First-principles data

KVO3 (Pbcm) by B3LYP → mean atomic volume 16.8 Å³ per atom; vs experimental value: volume 15.87 Å³/atom (diffraction)
RuSe2 (Pa-3) by rev-vdW-DF2 → mean atomic volume 17.8 Å³ per atom; vs experimental value: volume 17.42 Å³/atom (diffraction)
monoclinic caesium bismuth telluride (C2/m) by HSEsol → mean atomic volume 36.1 Å³ per atom; vs experimental value: volume 36.49 Å³/atom (293 K, diffraction)
Heusler SnMnPd2 by HSE → mean atomic volume 16.6 Å³ per atom; vs experimental value: volume 16.25 Å³/atom (diffraction)
orthorhombic erbium monosilicide (Cmcm) by revPBE → mean atomic volume 21.4 Å³ per atom; vs experimental value: volume 20.52 Å³/atom (diffraction)
cotunnite-type barium diiodide by vdW-DF2 → mean atomic volume 46.4 Å³ per atom; vs experimental value: volume 42.18 Å³/atom (diffraction)
alpha-stannous sulfide by OFR2 → mean atomic volume 24.1 Å³ per atom; vs experimental value: volume 24.31 Å³/atom (diffraction)
MnP-type iridium monosilicide (Pnma) by r²SCAN-L → mean atomic volume 14.4 Å³ per atom; vs experimental value: volume 13.99 Å³/atom (diffraction)
high-temperature Ru2Ge3 by revPBE+D3 → mean atomic volume 14.9 Å³ per atom; vs experimental value: volume 14.76 Å³/atom (diffraction)
CdP4 (P21/c) by LAK → mean atomic volume 21.6 Å³ per atom; vs experimental value: volume 20.67 Å³/atom (diffraction)
SrSeO4 (P21/c) by r²SCAN → mean atomic volume 14.6 Å³ per atom; vs experimental value: volume 14.52 Å³/atom (diffraction)
rock-salt silver monobromide by HSE06+D3 → mean atomic volume 23.2 Å³ per atom; vs experimental value: volume 24.07 Å³/atom (diffraction)
CdEr2S4 spinel by r²SCANh → mean atomic volume 24.7 Å³ per atom; vs experimental value: volume 24.42 Å³/atom (diffraction)
orthorhombic LuLa3Se6 (Pnnm) by B3LYP → mean atomic volume 28.7 Å³ per atom; vs experimental value: volume 26.68 Å³/atom (193 K, diffraction)
monoclinic AsSeI (P21/c) by r²SCAN → mean atomic volume 32.9 Å³ per atom; vs experimental value: volume 30.09 Å³/atom (diffraction)
triclinic Ba2B10O17 (P-1) by HSE (remark: it relaxed far from the starting structure) → mean atomic volume 10.9 Å³ per atom; vs experimental value: volume 10.64 Å³/atom (296 K, diffraction)